Simulation summary

Crystal; Symmetry; Case; experimental value; Theory; Cell volume per atom [Å³/atom]
tetragonal Cu2CdGeS4; #112; -; Cu2CdGeS4 (Pmn21): volume 19.85 Å³/atom (diffraction); DFT (r2SCAN); 19.9
orthorhombic KMnSb; #63; -; KMnSb (P4/nmm): volume 29.00 Å³/atom (diffraction); r²SCAN+rVV10; 28.4
rhombohedral YGaS3; #160; -; -; r²SCAN+rVV10; 23.2
K2O; Pnma; -; K2O (Fm-3m): volume 22.22 Å³/atom (diffraction); DFT (r2SCAN); 19.8
hexagonal TlPbBi; #186; -; -; r²SCAN+rVV10; 30.4
ε-VO(PO4); #9; -; VO(PO4) (Pnma): volume 11.87 Å³/atom (diffraction); DFT (r2SCAN); 11.7
NaLi4CuN2; Immm; -; -; DFT (r2SCAN); 11.6
tetragonal FrUTaO6; #76; non-spin-polarized; -; DFT (r2SCAN); 17.7
tetragonal BaBiPoTe2; #129; -; -; r²SCAN+rVV10; 36.8
orthorhombic Zr4Ga3Ge; #25; -; -; DFT (r2SCAN); 19.1
cubic SrCaRh4; #216; -; -; DFT (r2SCAN); 18.3
monoclinic LiBH3; #12; -; -; DFT (r2SCAN); 7.2
cubic NaAuZn2; #225; -; -; DFT (r2SCAN); 16.4
hexagonal Th3Pt2AuAl3; #189; -; -; DFT (r2SCAN); 21.8
LiZn12; I4/mmm; -; -; DFT (r2SCAN); 15.0
monoclinic MgTaC2O5; #12; -; -; r²SCAN+rVV10; 13.2
Y4IrI5; C2/m; -; -; r²SCAN+rVV10; 33.9
orthorhombic BaSr2TiO5; #71; -; -; DFT (r2SCAN); 15.1
monoclinic Na2Nb4O11; #5; -; Na2Nb4O11 (C2/c): volume 12.01 Å³/atom (diffraction); DFT (r2SCAN); 12.8
PuNi3-type ThFe3; -; -; volume 16.27 Å³/atom (diffraction); DFT (r2SCAN); 16.4
hexagonal LiYPd2Bi2; #194; -; -; DFT (r2SCAN); 21.6
triclinic CuMo3Te3I; #2; -; -; r²SCAN+D4; 24.3
Sr4Ge4SeS7; P21; -; -; r²SCAN+rVV10; 23.9
hexagonal Sc2AlN; #194; -; -; DFT (r2SCAN); 16.1
scheelite-type AgIO4; -; -; volume 14.51 Å³/atom (diffraction); r²SCAN+rVV10; 13.8
rhombohedral KNaMg2H3F3; #155; -; -; DFT (r2SCAN); 12.1
cubic BiTeI; #216; -; -; r²SCAN+rVV10; 39.9
cubic Ta7Ga; #200; -; -; DFT (PBEsol); 17.4
orthorhombic Y2FeN3; #71; -; -; DFT (r2SCAN); 12.6
T′-phase Sm2CuO4; -; -; -; DFT (r2SCAN); 13.1
tetragonal Re2AlSi2; #139; -; -; DFT (PBE); 13.6
Y2ZrTc; Pnma; -; -; DFT (r2SCAN); 25.4